DFT results

- CdI2-type MgI2 (space group P-3m1): LDA V/N 32 Å³ per atom; vs lab value: volume 34.18 Å³/atom (150 K, diffraction)
- tetragonal MoCu₂Al (space group No. 123): PET-OMAD-S (machine-learned potential) (remark: doubtful: it relaxed to a cell whose proportions differ from the given one's by over 8%) V/N 13 Å³ per atom
- orthorhombic Bi₄O₄TeSe (space group No. 65): PBEsol V/N 19 Å³ per atom
- rhombohedral PbCdSTe (space group No. 160): PBE V/N 28 Å³ per atom
- rhombohedral InGaO₃ (space group No. 148): MACE-MPA-0 (machine-learned potential) V/N 12 Å³ per atom; vs lab value: InGaO3 (P63/mmc): volume 11.42 Å³/atom (diffraction)
- monoclinic NbWN₂Cl₂ (space group No. 8): LDA V/N 15 Å³ per atom
- tetragonal Li₄MgBi₃ (space group No. 139): PET-OMat-S (machine-learned potential) V/N 23 Å³ per atom
- rhombohedral ScZnAlO₄ (space group No. 160): rigid-ion Morse (force field) V/N 12 Å³ per atom
- orthorhombic BaPbO₃ (space group No. 74): LDA V/N 16 Å³ per atom; vs lab value: volume 15.44 Å³/atom (diffraction)
- L12 FePd₃: EAM (force field) V/N 14 Å³ per atom
- orthorhombic Nb₂GeSe (space group No. 44): PET-MAD-S 1.6 (machine-learned potential) V/N 18 Å³ per atom
- BaCo2As2 (space group I4/mmm): PBEsol V/N 19 Å³ per atom
- 4H-SnSe₂ (space group No. 186): CHGNet 0.3.0+D3(BJ) (machine-learned potential) V/N 25 Å³ per atom; vs lab value: SnSe2 (P-3m1): volume 25.73 Å³/atom (diffraction)
- tetragonal In₅PAs₄ (space group No. 119): r2SCAN V/N 28 Å³ per atom
- rhombohedral CdCl₂ (space group No. 166): PBE+D3(BJ) V/N 25 Å³ per atom; vs lab value: volume 24.94 Å³/atom (diffraction)
- monoclinic Hf₃Zr₂S₁₀ (space group No. 12): PBE+D3(BJ) V/N 22 Å³ per atom
- Sn2SeS3 (space group R-3m): PBE V/N 25 Å³ per atom
- tetragonal RbKBr₂ (space group No. 123): PBE V/N 35 Å³ per atom
- rhombohedral YInAlGaO₆ (space group No. 146): PBEsol V/N 11 Å³ per atom
- monoclinic Bi₂In₂As₃Br₃ (space group No. 8): PET-OMAD-S+D3(BJ) (machine-learned potential) V/N 27 Å³ per atom
- rhombohedral InGaTe₂ (space group No. 160): PBE+D3(BJ) V/N 32 Å³ per atom
- monoclinic TiVO₄ (space group No. 8): PBE V/N 12 Å³ per atom
- monoclinic In₆P₂SbAs₃ (space group No. 6): r2SCAN V/N 29 Å³ per atom
- zinc-blende GaN (space group No. 216): PET-MAD-S 1.6+D3(BJ) (machine-learned potential) V/N 11 Å³ per atom; vs lab value: GaN (P63mc): volume 11.52 Å³/atom (diffraction)
- cubic CsK₃F₄ (space group No. 221): r2SCAN V/N 21 Å³ per atom
- orthorhombic Cd₅Se₃Te₂ (space group No. 44): PET-OMat-S+D3(BJ) (machine-learned potential) V/N 31 Å³ per atom
- monoclinic W₂MoS₆ (space group No. 8): r2SCAN+D3(BJ) V/N 18 Å³ per atom
- B1 MgO: PBE V/N 10 Å³ per atom; vs lab value: volume 9.31 Å³/atom (296 K, diffraction)
- monoclinic HfTi₃N₄ (space group No. 12): MACE-MPA-0 (machine-learned potential) V/N 10 Å³ per atom
- Ga2AlAs2Sb (space group P3m1): PBEsol V/N 25 Å³ per atom
- rhombohedral LaAlO₃ (space group No. 167): WC V/N 11 Å³ per atom; vs lab value: volume 10.85 Å³/atom (diffraction)
- orthorhombic Sb₂Se₃ (space group No. 62): BLYP+D3 V/N 31 Å³ per atom; vs lab value: volume 27.09 Å³/atom (diffraction)